Simulation summary

According to DFT (PBEsol), Ta5Nb3N8 in Amm2 has a DOS within ~0.4 eV of EF of 0.186 states/eV per atom, an arithmetic mean of the Voigt and Reuss shear moduli of 223.8 GPa, a Young's modulus (Voigt–Reuss–Hill average) of 555.1 GPa, a VRH Poisson's ratio of 0.240, a longitudinal acoustic velocity (polycrystalline average) of 7.125 km s⁻¹ and a S-wave velocity of the polycrystalline material of 4.168 km s⁻¹.

According to vdW-DF-cx, monoclinic InCrTe4 in P2/m has a DOS within ~0.4 eV of EF of 0.516 states/eV per atom and a largest on-site spin moment of 2.585 Bohr magnetons.

According to DFT (r2SCAN), hexagonal InSn3N2 in P63/mmc (at 16 GPa) has a DOS within ~0.4 eV of EF of 0.240 states/eV per atom.

According to vdW-DF-C09, Sc2IrNi2Pt in C2/c has a DOS within ~0.4 eV of EF of 0.866 states/eV per atom.

According to hybrid DFT (HSE06), monoclinic Ag3Au8 in C2/m (+3% biaxial strain in the (001) plane) (remark: doubtful: the k-mesh, or the interpolation on it, may be too coarse) has a DOS within ~0.4 eV of EF of 0.220 states/eV per atom.

According to DFT-LDA, orthorhombic InPd in Pnma has a DOS within ~0.4 eV of EF of 0.377 states/eV per atom.

At the optB88-vdW level, trigonal Mo3VSe5Te3 in P3m1 shows a DOS within ~0.4 eV of EF of 0.658 states/eV per atom, a spin polarisation of the electronic states near the Fermi level of 12.08 % and a largest on-site spin moment of 1.164 Bohr magnetons.

At the DFT (r2SCAN) level, orthorhombic BiLa2Te in Pmmm shows a DOS within ~0.4 eV of EF of 0.520 states/eV per atom and an energy relative to the I41/amd ordering of 0.632 meV per atom.

At the DFT (PBEsol) level, rhombohedral Al6GaP6Sb in R3m shows a DOS within ~0.4 eV of EF of 0.064 states/eV per atom.

At the DFT (r2SCAN) level, monoclinic Al6Pt3Ni2Co in Pm shows a DOS within ~0.4 eV of EF of 0.439 states/eV per atom.

At the vdW-DF2 level, orthorhombic InCdZn6Ca8 in Cmmm shows a DOS within ~0.4 eV of EF of 0.653 states/eV per atom.

According to DFT (r2SCAN), orthorhombic CoW5Ta6 in Immm has a DOS within ~0.4 eV of EF of 0.604 states/eV per atom, an arithmetic mean of the Voigt and Reuss shear moduli of 102.6 GPa, a Young's modulus (Voigt–Reuss–Hill average) of 271.0 GPa, a VRH Poisson's ratio of 0.321, a longitudinal acoustic velocity (polycrystalline average) of 4.727 km s⁻¹ and a S-wave velocity of the polycrystalline material of 2.427 km s⁻¹.

At the DFT-LDA level, Co3CuSe4S4 in C2/m (+4.5% shear strain between [010] and [100]) shows a DOS within ~0.4 eV of EF of 0.647 states/eV per atom.

According to hybrid DFT (HSE06), Sc6AsS4 in Cmcm has a DOS within ~0.4 eV of EF of 0.452 states/eV per atom.

At the TM level, triclinic Mo4TaSe10 in P1 (at 4.5 GPa) shows a DOS within ~0.4 eV of EF of 0.309 states/eV per atom.

At the DFT (PBEsol) level, orthorhombic Rh2MnLu in Pmmm shows a DOS within ~0.4 eV of EF of 0.553 states/eV per atom and a largest on-site spin moment of 3.658 Bohr magnetons.

At the DFT (r2SCAN) level, orthorhombic W5Ti7 in Cmmm (+1.5% biaxial strain in the (001) plane) shows a DOS within ~0.4 eV of EF of 1.337 states/eV per atom, a strain-induced change in total energy of 4.842 meV per atom and an avg. in-plane stress (+ = tension) of 3.342 GPa.

At the DFT (r2SCAN) level, trigonal ordered InP0.5As0.5 in P-3m1 shows a DOS within ~0.4 eV of EF of 0.330 states/eV per atom.

Experiment gives SrVO2H (P4/mmm) an ordered moment of 1.56 μB (for V). At the GAM level, SrVO2H in P4/mmm shows a DOS within ~0.4 eV of EF of 0.502 states/eV per atom and a largest on-site spin moment of 1.653 Bohr magnetons.

According to DFT-LDA, TiCr2Co9 in P4/mmm has a DOS within ~0.4 eV of EF of 1.211 states/eV per atom.

At the SOGGA level, NiPd7B4 in Cm (-2.4% uniaxial strain along [001], other dimensions held) shows a DOS within ~0.4 eV of EF of 0.287 states/eV per atom.

At the DFT-LDA level, orthorhombic NiCo6Ti5 in Immm (at 4.5 GPa) shows a DOS within ~0.4 eV of EF of 0.802 states/eV per atom.

According to DFT (r2SCAN), tetragonal Al8Ru2Ni3Rh3 in P4/mmm (P4/mmm order with 83% unlike pairs) has a DOS within ~0.4 eV of EF of 0.356 states/eV per atom and a ΔE relative to the P4/mmm ordered structure (50% unlike pairs) of 17.06 meV per atom.

According to TM, Sc3TeS2 in P-3m1 (-1.5% biaxial strain in the (0001) plane) has a DOS within ~0.4 eV of EF of 0.562 states/eV per atom.